SrFeF5 (P21/c): theory against experiment

### Volume
| source | value | notes |
|---|---|---|
| r²SCAN+U | 13.39 Å³/atom | calculated |
| lab | 13.46 Å³/atom | diffraction |